Calculated properties

calcium magnesium fluoride (CaMgF₄) (space group #65), +3.6% strain along [100], no Poisson relaxation; PBE (remark: without LO-TO splitting); highest-frequency Γ mode without LO–TO splitting 437 cm⁻¹
α-PbO2-type SnO2 (space group Pbcn); rigid-ion Morse (force field) (remark: without LO-TO splitting); highest-frequency Γ mode without LO–TO splitting 824 cm⁻¹; vs observed: SnO2 (rutile, P42/mnm): highest zone-centre phonon 779.5 cm⁻¹ (powder, 80 K, Raman spectroscopy)
YSc intermetallic (space group #187), +2.4% biaxial (0001) strain at constant perpendicular cell length; PBE (remark: without LO-TO splitting); highest-frequency Γ mode without LO–TO splitting 184 cm⁻¹
Ga₂S₂Te (space group #139); PBE+D3(BJ) (remark: without LO-TO splitting); highest-frequency Γ mode without LO–TO splitting 280 cm⁻¹